Computed values

| formula | symmetry | method | remark | result | experiment |
|---|---|---|---|---|---|
| quaternary Heusler VFeCoAl | F-43m, no. 216 | r²SCAN | - | largest site-resolved magnetic moment 1.51 μB; magnetization 0.00 T; magnitude of the spin polarization at the Fermi level 0.0 %; FM stabilisation energy against the most favourable competing order -77 meV per magnetic atom | - |
| BaLaF4 | P4/mmm, no. 123 | r²SCAN | - | largest site-resolved magnetic moment 0.09 μB; magnetization 0.09 T; magnitude of the spin polarization at the Fermi level 21 %; FM stabilisation energy against the most favourable competing order 90 meV per magnetic atom | - |
| Li3Co4O7 | Cm | r2SCAN+U | - | largest site-resolved magnetic moment 2.54 μB; magnetization 0.00 T; FM stabilisation energy against the most favourable competing order -12 meV per magnetic atom | - |
| LiCoScF6 | P312, no. 149 | r2SCAN+U | the magnetic order is undecided | largest site-resolved magnetic moment 2.65 μB; magnetization 0.35 T; FM stabilisation energy against the most favourable competing order 0.0 meV per magnetic atom | - |
| V2F7 | C2/c | r2SCAN+U | - | largest site-resolved magnetic moment 1.52 μB; magnetization 0.00 T; FM stabilisation energy against the most favourable competing order -2 meV per magnetic atom | - |
| CoPd2S4 | Fd-3m, no. 227 | r²SCAN | - | largest site-resolved magnetic moment 1.65 μB; magnetization 0.10 T; magnitude of the spin polarization at the Fermi level 70 %; FM stabilisation energy against the most favourable competing order 6 meV per magnetic atom | - |
| CuF3 | Fd-3m | r²SCAN | - | largest site-resolved magnetic moment 1.16 μB; magnetization 0.00 T; FM stabilisation energy against the most favourable competing order -111 meV per magnetic atom | - |
| Li2Fe2TeSe3 | C2, no. 5 | r²SCAN | - | largest site-resolved magnetic moment 3.47 μB; magnetization 0.00 T; FM stabilisation energy against the most favourable competing order -432 meV per magnetic atom | - |
| LiTi2Se3 | R-3m | r²SCAN | - | largest site-resolved magnetic moment 1.04 μB; magnetization 0.00 T; magnitude of the spin polarization at the Fermi level 0.0 %; FM stabilisation energy against the most favourable competing order -36 meV per magnetic atom | - |
| CoZnAl | Fdd2, no. 43 | r²SCAN | - | largest site-resolved magnetic moment 0.86 μB; magnetization 0.00 T; magnitude of the spin polarization at the Fermi level 0.0 %; FM stabilisation energy against the most favourable competing order -26.7 meV per magnetic atom | - |
| chalcopyrite AgFeSe2 | I-42d, no. 122 | r²SCAN | - | largest site-resolved magnetic moment 3.45 μB; magnetization 0.00 T | - |
| CsCl-type GdRh | - | r²SCAN | - | largest site-resolved magnetic moment 7.08 μB; magnetization 1.98 T; magnitude of the spin polarization at the Fermi level 1 %; FM stabilisation energy against the most favourable competing order 12 meV per magnetic atom | GdRh (phase not stated): saturation moment per atom 3.3 μB (4.2 K) |
| SrGdCuTe3 | Cmcm, no. 63 | r²SCAN | - | largest site-resolved magnetic moment 7.02 μB; magnetization 0.00 T; FM stabilisation energy against the most favourable competing order -1 meV per magnetic atom | - |
| Al2VO3(OH)3 | Pmn21 | r2SCAN+U+rVV10 | - | largest site-resolved magnetic moment 1.51 μB; magnetization 0.00 T; FM stabilisation energy against the most favourable competing order -1 meV per magnetic atom | - |
| Ag3Fe2O5 | C2/m, no. 12 | r2SCAN+U | - | largest site-resolved magnetic moment 3.99 μB; magnetization 0.00 T; magnitude of the spin polarization at the Fermi level 26 %; FM stabilisation energy against the most favourable competing order -5 meV per magnetic atom | - |
| Ba3RhO5 | Immm, no. 71 | r²SCAN | the magnetic order is undecided | largest site-resolved magnetic moment 0.51 μB; magnetization 0.08 T; magnitude of the spin polarization at the Fermi level 100 %; FM stabilisation energy against the most favourable competing order 0.0 meV per magnetic atom | - |
| SrEuNBr | P63mc | r²SCAN | the magnetic order is undecided | largest site-resolved magnetic moment 6.69 μB; magnetization 0.87 T; FM stabilisation energy against the most favourable competing order 1 meV per magnetic atom | - |
| trititanium pentaoxide | Cmcm, no. 63 | r²SCAN | - | largest site-resolved magnetic moment 0.52 μB; magnetization 0.25 T; magnitude of the spin polarization at the Fermi level 100 %; FM stabilisation energy against the most favourable competing order 5 meV per magnetic atom | - |
| La11Co5Zn3 | Cm, no. 8 | r²SCAN | - | largest site-resolved magnetic moment 1.02 μB; magnetization 0.02 T; magnitude of the spin polarization at the Fermi level 3 % | - |
| EuRh2P2 | I4/mmm, no. 139 | r²SCAN | - | largest site-resolved magnetic moment 6.65 μB; magnetization 0.00 T; magnitude of the spin polarization at the Fermi level 0.0 %; FM stabilisation energy against the most favourable competing order -6 meV per magnetic atom | - |
| IrVO4 | P21212, no. 18 | r²SCAN | - | largest site-resolved magnetic moment 0.84 μB; magnetization 0.00 T | - |
| CuSeO4 | P4/n | r²SCAN | - | largest site-resolved magnetic moment 0.68 μB; magnetization 0.00 T; FM stabilisation energy against the most favourable competing order -3 meV per magnetic atom | CuSeO4 (Pnma): ordered moment 0.9 μB (for Cu, give or take 0.1, at 7.2 K, by neutron diffraction, on a powder) |
| strontium pernitride | I4/mmm, no. 139 | r2SCAN+rVV10 | - | largest site-resolved magnetic moment 0.26 μB; magnetization 0.00 T; FM stabilisation energy against the most favourable competing order -60 meV per magnetic atom | - |
| Na3FeO2 | Ibam | r²SCAN | - | largest site-resolved magnetic moment 2.55 μB; magnetization 0.00 T; FM stabilisation energy against the most favourable competing order -58 meV per magnetic atom | - |
| KFeTe2 | I-4m2 | r²SCAN | - | largest site-resolved magnetic moment 3.43 μB; magnetization 0.00 T | - |
| CsMoBr3 | C2/c, no. 15 | r2SCAN+U+rVV10 | - | largest site-resolved magnetic moment 2.94 μB; magnetization 0.00 T; FM stabilisation energy against the most favourable competing order -76 meV per magnetic atom | - |
| Ag3Ni2F7 | Amm2, no. 38 | r2SCAN+U | - | largest site-resolved magnetic moment 1.74 μB; magnetization 0.00 T; FM stabilisation energy against the most favourable competing order -5 meV per magnetic atom | - |
| YMoN2I2 | P21/m, no. 11 | r2SCAN+D4 | the magnetic order is undecided | largest site-resolved magnetic moment 0.44 μB; magnetization 0.00 T; FM stabilisation energy against the most favourable competing order -1 meV per magnetic atom | - |
| Cu(NO3)2 | C2/c | r2SCAN+rVV10 | - | largest site-resolved magnetic moment 0.64 μB; magnetization 0.00 T; FM stabilisation energy against the most favourable competing order -36 meV per magnetic atom | - |
| K2MnO2 | Ibam | PBE | - | largest site-resolved magnetic moment 3.54 μB; magnetization 0.00 T; FM stabilisation energy against the most favourable competing order -319 meV per magnetic atom | - |
| Cr5Ge3 | I4/mcm | r²SCAN | - | largest site-resolved magnetic moment 3.04 μB; magnetization 0.00 T; magnitude of the spin polarization at the Fermi level 0.0 % | - |
| FeMoO4 | Cmcm | r2SCAN+U | - | largest site-resolved magnetic moment 3.42 μB; magnetization 0.00 T; FM stabilisation energy against the most favourable competing order -7 meV per magnetic atom | - |